Simulation summary

compound  symmetry  functional  remark  average volume per atom [Å³/atom]  experiment
Pd14NbTi  Cmmm  HSE06  -  15  -
InSnS2Br  P21/m  rev-vdW-DF2  -  28  -
PbIr2Ge  Pmc21  r2SCAN  -  19  -
Al4ScAs3Se3  Pmm2  rMS-RPBEl  -  26  -
Sc2Pd8Zn2In3Ga  Immm  PBEsol  -  16  -
Y6S3Te2Se4  P1  MACE-MPA-0+D3(BJ) (machine-learned potential)  -  28  -
Mo2CrWMn2Al2  P-4m2  PBEsol  -  13  -
Y2Ag2Te3Se  P-3m1  MACE-MPA-0 (machine-learned potential)  -  28  -
CdSn2SeTe2  C2  r2SCAN  -  29  -
Ni2Si  Fm-3m  PBEsol  -  12  Ni2Si (P63/mmc): volume 10.51 Å³/atom (diffraction)
Al2Ag2S3Te  C2  PET-MAD-S 1.6 (machine-learned potential)  -  23  -
ZnHg2MgSe4  I-42m  AM05  -  28  -
InCu  P4/mmm  SevenNet-0 (machine-learned potential)  doubtful: it relaxed to a cell whose proportions differ from the given one's by over 8%  18  -
NiBa2F6  P-3m1  r2SCAN  -  14  -
MoTi3C4  I4/mmm  PET-OMat-S (machine-learned potential)  -  10  -
Al2CuAg3  P4mm  PET-OMAD-S (machine-learned potential)  -  15  -
HfZrPtSe6  Cm  r²SCAN+rVV10  -  24  -
Zn5Rh6B  Immm  r2SCAN  -  13  -
TiO2(B)  C2/m  rigid-ion Morse (force field)  doubtful: it relaxed to a cell whose proportions differ from the given one's by over 8%  12  TiO2 (P42/mnm): volume 10.41 Å³/atom (diffraction)
Zn10Au3PdY2  Cm  PBEsol  -  17  -
WTa5As6  Amm2  PET-OMAD-S (machine-learned potential)  -  17  -
Co7Pt6  R-3m  MACE-MPA-0 (machine-learned potential)  -  13  -
GaIrSrBa  Cm  PBEsol  -  34  -
VNb4Ge3  I4/mcm  PBEsol  -  16  -
Ti2Ag2Sc2Se5S3  Cm  PBEsol  -  22  -
Cs2SrSn2S4  C2/m  LDA  -  29  -
ordered FeSi1.75Ge0.25  Imm2  PBEsol  -  15  -
MnSiGe  Fmm2  PBEsol  -  12  -
FeAgCs2Cl6 double perovskite  -  HSE06  not the ground state  28  -
Cu5AgZnO8  Immm  PBEsol  -  13  -
Ba3Sr5Bi8O20  Pm  MACE-MPA-0 (machine-learned potential)  -  22  -
Ga4Al6P2Sb3As5  C2  MACE-MPA-0 (machine-learned potential)  -  25  -